Calculated properties

- beta-O: DD-r²SCANH largest atomic spin magnetic moment 0.871 Bohr magnetons
- InAuMn (I4mm, tetragonal): PBEsol+DMFT largest local d moment surviving at long times in the paramagnet 3.562 Bohr magnetons, largest instantaneous d-electron local moment 3.692 Bohr magnetons
- C4Br4S3 (P-1): rVV10 (remark: doubtful) harmonic average of the effective mass of holes over crystal directions 2.654 mₑ
- Hg6S5Te (C2, monoclinic): PET-OMat-S+D3(BJ) (machine-learned potential) lowest zone-center optical phonon frequency (negative if imaginary) 13.27 cm^-1
- BiIn3Au2Pd10 (Pmmm, orthorhombic): DFT-r2SCAN formation energy from the elements -0.41 eV per atom
- GaB4As3PSb (P1, triclinic), P = 12 GPa: DFT-HSE06 lattice parameter a 4.878 Å, cell length b 5.918 Å, lattice constant c 5.932 Å, density 5.706 g/cm³, mean nearest-neighbour (NN) spacing 2.027 Å, shortest B–neighbor distance in the first coordination shell 1.926 Å
- Na2La2AsCl5 (I4/mmm): evGW@r²SCAN calculated energy band gap 0.53 eV
- Mo2Hf (Fd-3m, cubic): DFT-HSE06 cell volume per atom 17.8 Å³ per atom; vs expt.: volume = 17.90 Å³/atom (diffraction)
- Al2LaScO6 (P-3m1, trigonal): DFT-PBEsol (remark: without LO-TO splitting) top zone-centre optical mode 841 cm^-1
- Sn2Rh (Cmce, orthorhombic), +1% axial strain in the [100] direction: DFT-PBEsol cell volume per atom 20.3 Å³ per atom; vs expt.: unstrained Sn2Rh (I4/mcm): volume = 19.25 Å³/atom (diffraction)
- FeAc2NaSe6 (Fm-3m, cubic): DFT-r2SCAN N(E) within ~0.2 eV of EF 0.404 states/eV per atom, spin polarization P close to the Fermi level -29.17 %, largest atomic spin magnetic moment 2.911 Bohr magnetons
- CoIrZrMg (P4_2/mmc, tetragonal): DFT-r2SCAN cell volume per atom 15.4 Å³ per atom
- GaRuMg (Amm2, orthorhombic): r²SCAN+D3(BJ)-ATM N(E) within ~0.2 eV of EF 0.334 states/eV per atom
- VGaS4 (Pnc2, orthorhombic): DFT (LDA) (remark: doubtful: it includes the strain energy of another functional's geometry) formation energy from the elements -0.69 eV per atom
- ordered HgS0.25Se0.5Te0.25 (Pmm2, orthorhombic): DFT-r2SCAN cell volume per atom 30.2 Å³ per atom
- V6Ni3Pt (Amm2): DFT-r2SCAN cell volume per atom 12.5 Å³ per atom
- Ni5Co4 (I4/mmm, tetragonal): DFT-PBEsol calculated energy band gap 0.00 eV
- AlCd2O4 (I4/mmm, tetragonal): vdW-DF N(E) within ~0.2 eV of EF 0.941 states/eV per atom
- CrB2 (R-3m, rhombohedral), biaxial ε∥ = +1.2%, (10-10) plane: DFT-HSE06 N(E) within ~0.2 eV of EF 0.209 states/eV per atom
- PtSe2 (Pnnm, orthorhombic): WC N(E) within ~0.2 eV of EF 0.528 states/eV per atom
- Br (Cmce, orthorhombic): PBEsol+D3(BJ) calculated energy band gap 1.10 eV
- Ni2CoTa3Si3 (P3m1, trigonal): MACE-MPA-0 (machine-learned potential) lowest zone-center optical phonon frequency (negative if imaginary) 62.52 cm^-1
- Zn2Mg2PbSeTe4 (Cm, monoclinic): optPBE-vdW (remark: doubtful: it includes the strain energy of another functional's geometry) formation energy from the elements -0.66 eV per atom
- C51H33Cl3O4S4 (P1, triclinic), P = 2 GPa: HSE06+D3(BJ) (remark: doubtful: the cell isn't fully relaxed) cell volume per atom 9.6 Å³ per atom; vs expt.: C51H33Cl3O4S4 (P1) at ambient pressure: volume = 11.00 Å³/atom (150 K, diffraction)